Calculated properties

Formula, Symmetry, Case, Functional, Remark, Result, lab value
trigonal HfZrMoN3, No. 156, -, SevenNet-0 (machine-learned potential), -, lowest zone-center optical phonon frequency (negative if imaginary) 23.10 cm⁻¹, -
monoclinic HfZrTi4N6, No. 12, -, DFT-PBEsol, -, bulk modulus 284 GPa, -
rhombohedral Mg2SiGeO6, No. 146, -, DFT-PBE, -, cell volume per atom 9.5 Å³/atom, -
tetragonal lead titanate, No. 99, "+4.5% [110] uniaxial strain, lateral dimensions fixed", DFT-PBEsol, without LO-TO splitting, highest phonon wavenumber at q = 0 (without LO–TO splitting) 664 cm⁻¹, "unstrained PbTiO3 (tetragonal perovskite, P4mm): highest zone-centre phonon 626.8 cm⁻¹ (ceramic, 300 K, unpolarised Raman)"
rhombohedral InBNSb, No. 160, -, DFT-PBE, -, electronic density of states near the Fermi level (within about 0.2 eV) 0.137 states/eV per atom; Drude plasma energy ħω_p along the c axis 1.621 eV; (ρλ)_avg over directions 51.52 10⁻¹⁶ Ω m²; basal-plane ρλ 40.93 10⁻¹⁶ Ω m², -
Pt3Zn3AlSn, Amm2, -, LAK, -, electronic density of states near the Fermi level (within about 0.2 eV) 0.270 states/eV per atom, -
cubic PbNdZnTaO6, No. 216, pressurized to 15 GPa, DFT-PBE, -, cell volume per atom 12.1 Å³/atom, -
Fe3Co3Zn2C2, P4mm, +2% biaxial strain in the (001) plane, SevenNet-l3i5 (machine-learned potential), -, strain-induced change in total energy 7.303 meV/atom; average in-plane stress (tensile positive) 5.329 GPa, -
HfSnO4, P2/c, -, DFT-PBEsol, -, cell volume per atom 12.1 Å³/atom, -
trigonal Nb2Re2S3Se5, No. 156, -, PBE+D3(BJ), -, calculated energy gap 0.00 eV, -
orthorhombic CeCuZn, No. 44, -, DFT-PBE, -, E_form -0.22 eV/atom, -
hexagonal Ca5ZnO6, No. 187, -, DFT (r2SCAN), -, me* 0.49 mₑ, -